Compound  Symmetry  Case  Functional  Remark  Result  observed
C38H22  P21/c  under an applied pressure of 0.5 GPa  rVV10  -  lowest optical phonon at the zone centre (negative if imaginary) 34.05 cm⁻¹  -
3C-AlN  -  under an applied pressure of 12 GPa  vdW-DF-cx  -  calculated smallest direct gap 4.726 eV  AlN (F-43m): smallest direct gap 5.93 eV (film, spectroscopic ellipsometry)
ZrSiS  P4/nmm  under biaxial strain of -3% in the (110) plane  PET-OMat-S+D3(BJ) (machine-learned potential)  -  energy relative to the unstrained cell 33.24 meV/atom; mean in-plane stress, positive in tension -11.60 GPa  -
4H-SnS2  P63mc  -1% uniaxial strain along [11-20]  HSE06+D3  -  mean transverse strain 0.260 %  -
CdPb4Se3Te2  R-3m  -  DFT-r2SCAN  -  volume 30.1 Å³ per atom  -
C4H12I4N2  P-1  under an applied pressure of 4 GPa  AK13  -  mean electronic relative permittivity 4.396; long-wavelength refractive index (mean over directions) 2.097  -
Si6H22N2O6P2  P21/c  -  HSE06+D3(BJ)  doubtful  hole mass (harmonic mean over directions) 3.622 m_e  -
ZnHgSeTe  Cc  -  PET-OMAD-S (machine-learned potential)  -  volume 28.0 Å³ per atom  -